Computed values

PBEsol predicts that a (100) film of MgY4In3 (about 10 Å thick ({110} on the underlying cubic axes), with Ga for the outermost In) has a density of states within about 0.2 eV of the Fermi energy of 0.870 states/eV per atom.

PET-OMat-S (machine-learned potential) gives YCu4P2 (P4_2/mnm) (remark: without LO-TO splitting) a highest optical phonon frequency at Γ of 330 cm⁻¹.

PET-OMat-S (machine-learned potential) gives Ag4SiGeTe6 (Cm) a volume per atom of 32 Å^3/atom.

r2SCAN gives Te replacing Br in a sheet of NbS2Br2 (1/12 substitution) an energy of substitution of 2.0 eV.

r2SCAN predicts that Ge replacing Ga in Ga2SSe2 (I4_1md) (1/12 substitution) has a theoretical energy gap between occupied and unoccupied states of 0.000 eV.

sX-LDA gives NaLiTe(100) surface (P4/nmm) (t_film = 6.7 Å) a theoretical E_g of 1.9 eV.

rVV10 gives a neutral missing Sb atom (next to 2 Se and 4 Te) in a sheet of Sb2SeTe2 (20-atom supercell) (remark: doubtful) a work function φ of 5.0 eV.

r2SCAN predicts that a neutral missing P atom in Y4AsP2 (P2_1/m) (28-atom supercell) has a density of states within about 0.4 eV of the Fermi energy of 0.620 states/eV per atom.

r2SCAN gives Rh6PtGa (C2/m) an a-axis length of 8.516 Å, a lattice parameter b of 3.836 Å and a length of lattice vector c of 7.653 Å.

HSE06 gives the (010) surface of Sb2Se3 (diantimony triselenide) (P2_1/m) (t_film = 4.0 Å) an ionisation energy of 5.8 eV. In experiments on Sb2Se3 (orthorhombic, Pbnm setting, Pnma), the ionisation energy is 5.13 eV ((100) face, XPS valence band edge and secondary electron cut-off).

optB86b-vdW gives a (110)-oriented film of MgNbCo2 (approx. thickness 9 Å, Ir instead of the outermost Co) a density of states within about 0.2 eV of the Fermi energy of 0.609 states/eV per atom.

PBEsol predicts that GaSi3Sn4Bi4 (Cm) has a bulk modulus B_0 of 47 GPa.

PET-OMAD-S+D3(BJ) (machine-learned potential) gives Cs2AuBr7 (I4/mmm) a lowest q = 0 optical phonon frequency ν_opt (minus sign if imaginary) of 23.16 cm⁻¹.

PET-OMat-S (machine-learned potential) predicts that Ti replacing Cu (site 2 of 2) in Cu2ZnGeTe4 (I-4) (1/8 substitution) has an energy of substitution of -0.1 eV.

mBEEF gives NiCuAg5Zn (Pmmm) a density of states within about 0.4 eV of the Fermi energy of 0.378 states/eV per atom.

r2SCAN predicts that AlGa3Sb4O16 (C2) has a crystallographic density D_x of 6.468 g/cm^3, an average distance from each atom to its closest neighbor of 1.948 Å, an a-axis length of 9.078 Å, a lattice parameter b of 11.14 Å, a length of lattice vector c of 6.717 Å and a lattice angle β of the conventional cell of 132.3 deg.

LDA predicts that a neutral Nb-on-Al antisite (next to 8 Al, 2 Mo, 1 Nb and 1 Ti) in TiNbMo2Al12 (I4/mmm) (32-atom host supercell, chemical potentials taken from the elemental phases) (remark: doubtful: it includes the strain energy of another functional's geometry) has an E_f of 1.5 eV.

HSE06 predicts that Al5PAsSb3(100) surface (Imm2) (t_film = 8.4 Å) has a surface formation energy of 0.7 J m⁻².

HSE06 predicts that K2HgTe2(001) surface (C2/m) (t_film = 8.4 Å) has an ionisation energy of 4.5 eV.

r2SCAN gives a neutral missing Ti atom (site 1 of 2) in Ti4AlSiC2 (P-6m2) (32-atom host supercell, chemical potentials taken from the elemental phases) an E_f of 5.3 eV.

r2SCAN predicts that a neutral native Ti interstitial in HfTiN (P3m1) (27-atom supercell) has a max. displacement of host atoms of 0.415 Å.

optB86b-vdW gives a neutral missing Nb atom in Ti2NbRh3 (P4/mmm) (24-atom supercell) a density of states within about 0.4 eV of the Fermi energy of 0.945 states/eV per atom.

HSE06 gives the (10-11) surface of CaTiO3 (calcium titanium trioxide) (R-3) (t_film = 13.1 Å) an ionisation energy of 6.0 eV.

PBEsol predicts that Pt2AuAg8(100) surface (C2/m) (t_film = 14.0 Å) (remark: doubtful) has a density of states within about 0.2 eV of the Fermi energy of 0.365 states/eV per atom.